With PET-OMat-S (machine-learned potential), we obtain for V5CuOs4 [P4/mmm] a bulk modulus of 242 GPa.
With rVV10, we obtain for C8H20AsLiO4 [C2/c] (at 9 GPa) a lowest optical phonon frequency at Γ (imaginary shown as negative) of 41.52 cm^-1.
With PBEsol+DMFT, we obtain for Ru2Ir9Co [P4/mmm] (-1.2% biaxial strain in the (001) plane) a max. long-lived d moment (PM state) of 0.321 μB, a highest instantaneous on-site magnetic moment of the d electrons of 1.555 μB and an effective mass enhancement of 1.122.
Calculations on MgTiCl6 [P-3] with LDA (remark: doubtful: it includes the strain energy of another functional's geometry) yield an energy relative to the ordered R-3 structure of -6.428 meV per atom.
Calculations on Fe4P5O13 [P-1] with r2SCAN (remark: not the ground state) yield a formation enthalpy of -1.66 eV/atom.
With PBEsol, we obtain for PtNi8CuSn2 [P3m1] an electronic density of states near the Fermi level (within about 0.4 eV) of 1.175 states/eV per atom.
Calculations on TaC [F-43m] with HSE06 yield a calculated bandgap of 0.00 eV.
With PET-OMat-S (machine-learned potential), we obtain for Ni2Pd2Sn3 [Amm2] a lowest optical phonon frequency at Γ (imaginary shown as negative) of 19.03 cm^-1.
Calculations on AsAlNSb [P3m1] with PBEsol (remark: doubtful: the cell is unstable against strain in DFT) yield an elastic stiffness coefficient c11 of -152.6 GPa, an elastic stiffness coefficient c12 of 301.0 GPa, an elastic stiffness coefficient c13 of 50.50 GPa, an elastic stiffness coefficient c33 of 116.0 GPa and an elastic stiffness coefficient c44 of 10.45 GPa.
Calculations on GaAlNSb [P3m1] with OFR2 yield a volume of 18.8 Å3/atom.
Calculations on Zn4GeTeSe4 [I4/m] with r2SCAN yield a volume of 20.3 Å3/atom.
With r2SCAN, we obtain for CoPtBr6 [C2/m] (spins alternating (001) planes) (remark: doubtful: it includes the strain energy of another functional's geometry) a relative energy (reference: run with ferromagnetic initial moments) of -1.82 meV per Co atom.
Calculations on MgCoNi2B [P4/mmm] with r2SCAN yield a cell parameter a of 3.817 angstrom, a cell parameter along the c axis of 3.785 angstrom, a density ρ of 6.366 g/cm³ and a mean nearest-neighbour (NN) spacing of 2.058 angstrom.
Calculations on CsCaSbCl6 [P312] (+1% biaxial strain in the (0001) plane) with PBEsol yield a calculated bandgap of 3.48 eV.
Calculations on C4OS5 [Pc] (at 4 GPa) with r²SCAN+D4 yield an electron effective mass m* of 1.49 m0.
With BLYP, we obtain for gamma-MnS [P63mc] (at 1 GPa) (remark: not the ground state) a largest on-site spin moment of 4.239 μB. Experiment gives MnS (wurtzite, P63mc) at ambient pressure an ordered moment of 5 μB (for Mn).
Calculations on TiPdNi2Ge2 [P4mm] with r2SCAN yield a cell parameter a of 3.662 angstrom, a cell parameter along the c axis of 6.211 angstrom, a density ρ of 8.314 g/cm³ and a mean nearest-neighbour (NN) spacing of 2.430 angstrom.
With r2SCAN, we obtain for Bi2Se3O10 [C2/c] a mh* (harmonic average over directions) of 2.878 m0.
With AM05, we obtain for Cu2SnSb [P-6m2] a formation enthalpy of -0.04 eV/atom.
With HSE06, we obtain for LuRu2GeC [Cmcm] a formation enthalpy of -0.56 eV/atom.
Calculations on CrFe2Si3 [Cmmm] with PET-OMat-S (machine-learned potential) yield a volume of 13.3 Å3/atom.
Calculations on Ti3Ni4Ge4 [Immm] (at 6 GPa) with r2SCAN (remark: doubtful: the average over energy may be far from the value at the Fermi level itself, and can even change the other way) yield an electronic density of states near the Fermi level (within about 0.4 eV) of 0.524 states/eV per atom.
Calculations on Cr2Au3Cu [P4/mmm] with LDA (remark: not the ground state) yield an electronic density of states near the Fermi level (within about 0.2 eV) of 0.792 states/eV per atom, a spin polarization near the Fermi level of 49.32 % and a largest on-site spin moment of 3.373 μB.
Calculations on BeCd3TeSe3 [R3m] with MACE-MPA-0 (machine-learned potential) yield a formation enthalpy of -0.56 eV/atom.
Calculations on hexagonal magnesium diboride with r2SCAN yield a volume of 9.5 Å3/atom. In experiments on it, the volume is 9.68 Å³/atom (diffraction).
Calculations on C12H12Cl4CuN2 [P-1] with LDA (remark: doubtful: it includes the strain energy of another functional's geometry) yield a formation enthalpy of -0.20 eV/atom.
With HSE06, we obtain for Cs2PbF6 [Fm-3m] a calculated minimum direct energy gap of 5.837 eV.
With LDA, we obtain for ScSeCl [Pmmn] a mh* (harmonic average over directions) of 0.507 m0.
With GFN1-xTB (tight binding), we obtain for ZrSi3C4 [Amm2] (on the lattice of TiSi3C4) a bulk modulus of 261 GPa.
With PET-OMat-S (machine-learned potential), we obtain for Ti2Nb3Cu5 [P4/mmm] a formation enthalpy of 0.04 eV/atom.
Calculations on Fe4Co6Pd5Pt [P-1] with r2SCAN (remark: doubtful: it includes the strain energy of another functional's geometry) yield a formation enthalpy of 0.00 eV/atom.
Calculations on RhIn3 [P42/mnm] (at 4 GPa) with PBEsol yield an electronic density of states near the Fermi level (within about 0.4 eV) of 0.275 states/eV per atom.